First-principles data

Calculations on rhodochrosite (MnCO3) [R-3c] with LAK yield an elastic tensor component C$_{33}$ of 130 GPa, an elastic tensor component C$_{44}$ of 43.1 GPa and an elastic tensor component C$_{66}$ of 62.2 GPa. Experiment gives it a C33 of 133 GPa (Brillouin scattering), a C44 of 44.5 GPa (Brillouin scattering) and a C66 of 66 GPa (Brillouin scattering).